First-principles data

At the r2SCAN meta-GGA level, InSc$_{2}$BN$_{4}$ [R$\bar{3}$m, rhombohedral] shows a calculated smallest direct gap of 2.389 eV.

According to DFT (PBE), wurtzite CdO has a volume of 17 Å³ per atom. In the lab, CdO (Fm-3m) shows a volume of 12.95 Å³/atom (diffraction).

According to HSE06@PBE, Al$_{3}$GaZn$_{2}$O$_{8}$ [Cm, monoclinic] (-1% uniaxial strain along [001]) has a calculated band gap of 4.0 eV.

At the r2SCAN meta-GGA level, Sn3S2Se [P-3m1] shows a calculated band gap of 0.0 eV.

At the DFT-LDA level, InBi$_{3}$S$_{3}$Se$_{3}$ [R3m, rhombohedral] (+2% biaxial strain in the (001) plane) (remark: doubtful: the gap is so narrow that the bands may be inverted) shows a mean electron mass of 0.20 electron masses.

According to GFN1-xTB (tight binding), Bi$_{3}$SbTe$_{6}$ [R$\bar{3}$m, rhombohedral] has a volume of 30 Å³ per atom.

At the PET-MAD-S 1.6 (machine-learned potential) level, TlCsIBr [P4/mmm, tetragonal] shows a shear modulus (Hill average) of 5.38 GPa and a Young's modulus (Hill average) of 14.12 GPa.

At the PET-MAD-S 1.6 (machine-learned potential) level, GaY$_{4}$Sb [R$\bar{3}$m, rhombohedral] (remark: without LO-TO splitting) shows a top optical phonon of 173 cm⁻¹.